Simulation summary

With r2SCAN, we obtain for alpha-bismuth stannate [Cc] a volume of 14.1 Å³ per atom.
With r2SCAN, we obtain for ScPd5Sb [P4/mmm] a bulk modulus of 148 GPa.
With r2SCAN+rVV10, we obtain for PbLa4Se3 [I4/mmm] a shear modulus of 36 GPa and a Young's modulus of 91 GPa.
Calculations on a (0001)-oriented D019 Fe<sub>3</sub>Sn surface [P6<sub>3</sub>/mmc] with BEEF-vdW, on RPBE's structures yield an adsorption energy of O by BEEF-vdW of -0.46 eV.
With a search for surface states (r2SCAN+rVV10), we obtain for Ba<sub>2</sub>CdTe<sub>3</sub> (barium cadmium telluride) [Pnma] (remark: may differ on a face or cut of like energy) a calculated semilocal surface band gap of 1.69 eV.
With the study of a molecule's splitting in DFT (r2SCAN, on a path from the gas that only a learned potential relaxed), we obtain for a (10-17)-oriented S<sub>2</sub>Sc<sub>4</sub>Se surface [R-3m] (remark: on (10−17)) a barrier to splitting gaseous H2 in r2SCAN of 0 eV.
Calculations on Ho<sub>2</sub>Nb<sub>3</sub>Si<sub>4</sub> (holmium niobium silicide) [Pnma] with r2SCAN yield a bulk modulus of 147 GPa.
Calculations on the (0 1 7) surface of Sr<sub>2</sub>Rh<sub>3</sub>P<sub>3</sub> (strontium rhodium phosphide) [Immm] with r2SCAN yield a surface energy of 0.91 J/m².
With RPBE, we obtain for the (100) surface of CoGa2 [P4/mmm] an adsorption energy of H by RPBE of -0.04 eV, an adsorption energy of S by RPBE of -1.23 eV and an adsorption energy of H less that of S by RPBE of 1.19 eV.
Calculations on the (110) surface of Al2SiS [I-42d] with the study of adsorption in HSE06+D4 (starting from r2SCAN's structures) yield an adsorption energy of CO by HSE06+D4 of -0.66 eV.
Experiment gives CoTiO3 (R-3) a volume of 10.31 Å³/atom (diffraction). With r2SCAN, we obtain for CoTiO<sub>3</sub> (cobalt(II) titanate) [R32] a volume of 10.2 Å³ per atom.
Calculations on antiperovskite CCo<sub>3</sub>Mg with r2SCAN yield a density of 6.62 g/cm³, an energy above competing phases of 53 meV/atom, a cohesive energy of 4.65 eV/atom and a states at Fermi level of 0.38 per eV per atom.